Calculated properties

* Be2S16Si7 (I-42m), temperature: 300: hybrid DFT (HSE06) maximum directional lattice thermal conductivity κ_lat at T = 300 K (BTE with HSE06 force constants) 7.26 W/mK, average isotopically pure lattice thermal conductivity at 300 K (BTE, HSE06) 3.79 W/mK, 4ph share of the total scattering rate of heat-carrying phonons at 300 K (HSE06 phonon BTE) 14.9 %, MFP below which phonons contribute 50% of κ_lat at 300 K (HSE06, BTE) 28.4 nm, phonon thermal conductivity along a at 300 K from the BTE with HSE06 force constants 2.01 W/mK, lattice thermal conductivity along the b axis at 300 K from the Boltzmann transport equation with HSE06 2.01 W/mK
* Rb3KBa2Cu2 (P3m1), spin-orbit: if heavy: r²SCAN with the coupling to phonons Sommerfeld coefficient γ (r2SCAN, SOC-corrected where applicable) 17.94 mJ/(mol K²)
* As2CaFe2 (I4/mmm): DFT (r2SCAN) density ρ 5.39 g/cm³, formation energy with respect to competing phases 7 meV/atom, cohesion energy 4.01 eV/atom, density of states at the Fermi level 0.11 per eV per atom
* AlO4Ta (I41md), temperature: 300: Boltzmann equation in r²SCAN isotropic average of the lattice thermal conductivity tensor at 300 K (Boltzmann transport, r2SCAN meta-GGA) 10.91 W/mK, κ_lat along the lowest-conductivity axis (T = 300 K, BTE, r²SCAN) 10.66 W/mK, ratio of largest to smallest principal lattice thermal conductivity at 300 K from the phonon Boltzmann equation at the r²SCAN level 1.04, mean relative phonon linewidth at 300 K (BTE, r2SCAN) 1.88 %, wave-like tunneling fraction of the lattice thermal conductivity at 300 K from the Boltzmann transport equation with r2SCAN 4.37 %; vs measured: AlO4Ta (C2/m): thermal conductivity 3.9 W/(m K) (polycrystal, 94.5% dense, 298 K, laser flash with DSC heat capacity)